Calculated properties

* CaF2-type CoSi2: HSE06+D3 Debye temperature (ΘD) 563 K [measured: Debye temperature 520 K (calorimetric, low-temperature specific heat)]
* AgTlTe2 (I-4m2): GGA-PBEsol volume per atom 27.8 A^3/atom [measured: volume 29.23 Å³/atom (diffraction)]
* rhombohedral Sb2Te3: vdW-DF2 (remark: without LO-TO splitting) highest-frequency Γ mode without LO–TO splitting 146 cm^-1 [measured: highest zone-centre phonon 165 cm⁻¹ (rhombohedral, Raman spectroscopy)]
* CdNa2Ge2Se6 (Cc): GGA-PBE volume per atom 29.1 A^3/atom [measured: volume 27.11 Å³/atom (296 K, diffraction)]